Computed values

With r²SCAN+rVV10, we obtain for NiAuIn2 (No. 225) a volume per atom of 17.3 Å³/atom.
Calculations on WB26N27 (No. 8) with r²SCAN+rVV10 yield a volume per atom of 9.0 Å³/atom.
Calculations on ThHf2N3 (No. 164) with DFT-r2SCAN yield a volume per atom of 13.2 Å³/atom.
With DFT-r2SCAN, we obtain for YCuS2 (No. 156) a volume per atom of 20.2 Å³/atom. As measured, YCuS2 (Pnma) has a volume of 21.06 Å³/atom (diffraction).
With r²SCANh, we obtain for Cd16Be7SnO24 (No. 6) a volume per atom of 12.5 Å³/atom.
With r²SCAN+rVV10, we obtain for Au(SO3)Cl (No. 2) a volume per atom of 16.9 Å³/atom.
With DFT-r2SCAN, we obtain for PdCdSb (No. 216) a volume per atom of 21.9 Å³/atom.
With DFT-r2SCAN, we obtain for NaFe2As2 (No. 139) a volume per atom of 19.4 Å³/atom.